Calculated properties

Task: estimate the PET-MAD-S 1.6 (machine-learned potential) result for GaAlInP3 (P3m1).
Answer: enthalpy of formation -0.51 eV atom⁻¹

Q: What does r2SCAN give for CrNbN$_2$ (R$\bar{3}$m) (at 10 gigapascals) (remark: doubtful: it relaxed to a cell whose proportions differ from the given one's by over 8%)?
A: The net spin moment is 0.59 μ_B/atom.

Task: estimate the PBEsol result for rock-salt SnAs (Fm-3m).
Answer: mean atomic volume 23.3 Å3/atom

Task: estimate the SevenNet-0 (machine-learned potential) result for Sc$_2$In$_2$Al$_3$N$_7$ (R3m) ((0001)-plane biaxial strain: +1.5%).
Answer: strain energy per atom 5.840 meV per atom and average of the two in-plane principal stresses (tension taken as positive) 5.723 GPa

Q: What does PET-OMat-S+D3(BJ) (machine-learned potential) give for Cd$_5$S$_3$SeTe (Imm2)?
A: The mean atomic volume is 27.6 Å3/atom.

Task: estimate the PBE result for nickel (AFM, alternating (111) planes).
Answer: max. atomic spin moment m$_s$ 0.000 μ_B
In the lab, Ni (Fm-3m) shows an ordered moment of 0.6 μB (for Ni, reduced to saturation at 0 K).

Task: estimate the MACE-MPA-0 (machine-learned potential) result for Ta$_2$VSi$_6$ (C222).
Answer: lowest Γ-point phonon frequency excluding acoustic modes (imaginary reported as negative) 132.5 cm-1

Task: estimate the PBEsol result for ordered Si$_{0.5}$Ge$_{0.25}$Sn$_{0.25}$ (P3m1) (-1.6% uniaxial deformation along [11$\bar{2}$0]).
Answer: density of states within about 0.2 eV of the Fermi energy 0.077 states/eV per atom, strain energy per atom 2.124 meV per atom and σ$_{uniaxial}$ (tensile > 0) -1.756 GPa

Q: What does PET-OMAD-S (machine-learned potential) give for Ba$_3$ZrTi$_2$O$_9$ (Amm2) ((001)-plane biaxial strain: -1%)?
A: The strain energy per atom is 2.832 meV per atom and the average of the two in-plane principal stresses (tension taken as positive) is -3.453 GPa.

Task: estimate the PBEsol result for IrMn (Pm$\bar{3}$m).
Answer: mean atomic volume 13.5 Å3/atom
In experiments on IrMn (P4/mmm), the volume is 13.53 Å³/atom (diffraction).

Q: What does LDA give for a two-dimensional structure of Si$_3$H (biaxial in-plane strain ε = -2%)?
A: The EA is 3.77 eV.

Q: What does PBEsol give for a two-dimensional structure of WReS$_4$ (biaxial in-plane strain ε = +1%)?
A: The WF is 4.36 eV.

Q: What does PBEsol give for h-TiAl$_2$ ((001)-plane biaxial strain: +0.75%)?
A: The unit-cell edge length a is 3.932 angstrom, the b-axis length is 12.14 angstrom, the cell parameter along the c axis is 3.950 angstrom, the mass density is 3.586 g/cm3, the average distance from each atom to its closest neighbor is 2.725 angstrom and the minimum distance from Ti to its nearest neighbors is 2.729 angstrom.
In the lab, TiAl2 (Cmmm) shows a = 3.959, b = 12.094, c = 4.032 Å (diffraction, on the paper's own axes). In the lab, unstrained TiAl2 (I41/amd) shows a density of 3.512 g/cm³ (X-ray density).

Task: estimate the r2SCAN result for Fe$_5$Co$_2$MnPtNi (Pm).
Answer: computed bandgap energy 0.00 eV

Q: What does r2SCAN give for barium hexaboride (Pm$\bar{3}$m)?
A: The mean atomic volume is 11.1 Å3/atom.
In experiments on BaB6 (Pm-3m), the volume is 11.11 Å³/atom (diffraction).

Task: estimate the PBE result for SiCO$_4$ (C222$_1$) (at 10 gigapascals).
Answer: mean atomic volume 9.2 Å3/atom

Task: estimate the optB88-vdW result for ordered MnTe$_{0.5}$Se$_{0.5}$ (P3m1) (AFM, alternating (11$\bar{2}$0) planes).
Answer: net spin moment 0.00 μ_B/atom

Task: estimate the PBE result for ordered Sn$_{0.5}$Ge$_{0.5}$ (P6$_3$mc).
Answer: mean atomic volume 30.1 Å3/atom

Task: estimate the HSE06 result for tetragonal beta-bismuth(III) oxide.
Answer: computed minimum direct energy gap 2.611 eV
In experiments on Bi2O3 (P-421c), the band gap is 2.58 eV (β, tetragonal).

Task: estimate the PBE result for NaLaRu$_2$O$_6$ (Amm2) ((001)-plane biaxial strain: +2%).
Answer: net spin moment 0.14 μ_B/atom

Task: estimate the r2SCAN+SOC result for SrTaNO$_2$ (Pmc2$_1$).
Answer: transverse acoustic velocity v$_T$ in polycrystalline form 3.497 km s⁻¹ and Debye temperature Θ$_D$ from the average sound velocity 489.1 K

Q: What does WC give for In$_4$NSb$_3$ (P$\bar{4}$m2)?
A: The computed bandgap energy is 0.00 eV.

Q: What does MACE-MPA-0 (machine-learned potential) give for Zn$_2$Al$_3$ (C2/m) ((100)-plane biaxial strain: +2%)?
A: The strain energy per atom is 2.089 meV per atom and the average of the two in-plane principal stresses (tension taken as positive) is 1.067 GPa.

Q: What does PBEsol give for TiSi$_3$C$_4$ (Cm)?
A: The density of states within about 0.2 eV of the Fermi energy is 0.212 states/eV per atom.